Calculated properties

V$_{2}$NiO$_{6}$, freestanding sheet, +1.5% in-plane biaxial strain / PBEsol+U (remark: doubtful) / hole mass (harmonic mean over directions) 2.532 m_e
double perovskite MoCoBa$_{2}$O$_{6}$ / SevenNet-0 (machine-learned potential) / volume 13.8 Å³/atom [experiment: volume = 13.22 Å³/atom (diffraction)]
ordered W$_{0.5}$Mo$_{0.5}$Te$_{2}$ (No. 187) / GGA-PBE / electron effective mass 0.42 m_e
Sn$_{2}$PbBaO$_{6}$ (No. 123) / GGA-PBEsol / calculated smallest direct gap 1.802 eV
Al$_{2}$GaN$_{3}$ (No. 156) / PBE+D3 / volume 10.8 Å³/atom
SiO$_{2}$ (No. 9) / PBE+D3(BJ) / electron effective mass 0.56 m_e [experiment: SiO2 (amorphous): electron mass = 0.5 m_e (film, tunnelling effective mass, thermally grown thin oxide, Fowler-Nordheim tunnelling)]
OsCr$_{6}$O$_{12}$ (No. 148) / PBE+U / largest spin moment on one atom 3.020 μB
Bi$_{2}$Ga$_{2}$Cd (No. 65) / LDA / density of states within about 0.2 eV of the Fermi level 0.494 states/eV per atom